cubic sodium tetraselenophosphate was studied in ωB97X, where its calculated band gap equals 7.0 eV.
Within PET-OMat-S (machine-learned potential), VPd5 (Cmmm, No. 65) is found to have a volume of 15 Å³/atom.
PtSeSO8 (Cm) (-0.8% biaxial strain in the (010) plane) was studied in rev-vdW-DF2, where its calculated band gap equals 1.7 eV.
Within r2SCAN meta-GGA, beryllium monoxide (P63/m, No. 176) is found to have an elastic constant C33 of 376.5 GPa, an elastic constant C44 of 108.8 GPa, a Poisson's ratio (Hill average) of 0.254, a longitudinal speed of sound in a polycrystal of 11.16 km/s, a transverse speed of sound in a polycrystal of 6.409 km/s and an elastic Debye temperature of 1055 K. As measured, BeO (P63mc) has a Poisson's ratio of 0.26 (ceramic, 99.5% BeO), a longitudinal speed of sound of 11636 m/s, or 11.636 km/s (ceramic, 99.5% pure, density 2.86 g/cm3, goniometric acoustic velocity) and a Debye temperature of 1173 K. As measured, BeO (wurtzite, P63mc) has a transverse speed of sound of 7.279 km/s (298 K, Hill average from single-crystal constants, ultrasonic pulse).
Within r2SCAN meta-GGA, Al4P2AsSb (R3m) is found to have a lowest optical phonon at the zone centre (negative if imaginary) of 55.27 cm⁻¹, a mean lattice thermal conductivity at 300 K of 31.99 W/(m K), a lattice thermal conductivity across the c axis at 300 K of 40.64 W/(m K) and a mean lattice thermal conductivity at 300 K with a single isotope of each element of 32.27 W/(m K).
AlBN2 (R3m) (+1.6% uniaxial strain along [0001]) was studied in HSE06 hybrid DFT, where its calculated band gap equals 4.4 eV.
Within DFT (PBEsol), In4GaAlAs6 (P3m1, No. 156) is found to have an energy of formation of -0.2 eV/atom.
Zr2SnPtS8 (P3m1, No. 156) (lattice parameters set to Ti2SnPtS8 values) was studied in r2SCAN0, where its calculated smallest direct gap equals 2.872 eV.
Within r2SCAN meta-GGA, anhydrite II (anhydrous calcium sulfate) (+0.8% axial strain in the [100] direction) is found to have a longest distance from S to its first shell of neighbours of 1.480 Å and a mean transverse strain of -0.103 %.
LaCoP (I41md, No. 109) was studied in DFT-LDA, where its energy of formation equals -1.1 eV/atom.
Within SCAN, ordered PbSe0.5Te0.5 (Pmm2, No. 25) is found to have a calculated band gap of 0.6 eV. As measured, PbSe0.5Te0.5 (alloy, Fm-3m) has a band gap of 0.3 eV (300 K, optical gap).
Within TASK, HgMnSSe (Cm, No. 8) (remark: not the ground state) is found to have a net moment of 1.3 μB/atom.
Within SevenNet-l3i5 (machine-learned potential), AgCu7 (P4/mmm) is found to have a lowest optical phonon at the zone centre (negative if imaginary) of 59.41 cm⁻¹.
Within MACE-MPA-0 (machine-learned potential), CuGeP2 (I-42d, No. 122) is found to have a shear modulus (Hill average) of 29.31 GPa, a Young's modulus (Hill average) of 77.61 GPa, an elastic constant C11 of 96.12 GPa, an elastic constant C12 of 66.22 GPa, an elastic constant C13 of 59.30 GPa and an elastic constant C33 of 99.03 GPa.
ordered MoIn0.5Ga0.5O3 (Pm, No. 6) was studied in rVV10, where its calculated band gap equals 0.0 eV.
Within r2SCAN meta-GGA, ordered Mg0.5Zn0.5PbSe2 (P-42m, No. 111) is found to have a hole mass (harmonic mean over directions) of 0.498 m_e.